Simulation summary

Calculations on monoclinic HgS3Sr2 [No. 5] with r2SCAN yield a volume of 27.3 Å³/atom.
With PBEsol, we obtain for cubic AlRh2Ti [No. 225] a volume of 13.8 Å³/atom.
Calculations on orthorhombic Br3RbYb [No. 62] with PBE yield a volume of 36.5 Å³/atom.
With r2SCAN, we obtain for LiMg2AlO4 [I4/mmm] a volume of 8.6 Å³/atom.
Calculations on trigonal FeKS5Sc2 [No. 156] with r2SCAN yield a volume of 21.3 Å³/atom.
Calculations on tetragonal MnOs [No. 141] with r2SCAN yield a volume of 13.4 Å³/atom.
Experimentally, AuF4K (I4/mcm) has a volume of 17.01 Å³/atom (diffraction). With PBE, we obtain for tetragonal AuF4K [No. 88] a volume of 18.0 Å³/atom.
Calculations on LiGaH4 [Cmcm] with r2SCAN yield a volume of 11.2 Å³/atom.
Calculations on orthorhombic GdMn2 [No. 63] with r2SCAN yield a volume of 20.0 Å³/atom.
Calculations on monoclinic O8Pt3Zn2 [No. 12] (no spin) with r2SCAN yield a volume of 11.6 Å³/atom.
Calculations on tetragonal Cl6Cs2Rh [No. 139] with r2SCAN+rVV10 yield a volume of 28.5 Å³/atom.
With r2SCAN+D4, we obtain for orthorhombic INO [No. 62] a volume of 24.4 Å³/atom.